BaHI (P4/nmm) / an estimate of Ce³⁺'s light (r2SCAN+U ΔSCF and a learned potential's force constants, scaled to measurement) / estimated photon energy of 5d → 4f emission from trivalent cerium 2.63 eV
Gd(CN₂)F (Cmcm) / an estimate of Ce³⁺'s light (PBEsol ΔSCF and a learned potential's force constants, scaled to measurement) / estimated photon energy of 5d → 4f emission from trivalent cerium 2.97 eV
Gd2Sn2O7 (Fd-3m) / an estimate of Ce³⁺'s light (r2SCAN+U ΔSCF and a learned potential's force constants, scaled to measurement) / estimated photon energy of 5d → 4f emission from trivalent cerium 2.97 eV
Ba₂As₂O₇ (P-1) / an estimate of Ce³⁺'s light (r2SCAN+U ΔSCF and a learned potential's force constants, scaled to measurement) / estimated photon energy of 5d → 4f emission from trivalent cerium 3.54 eV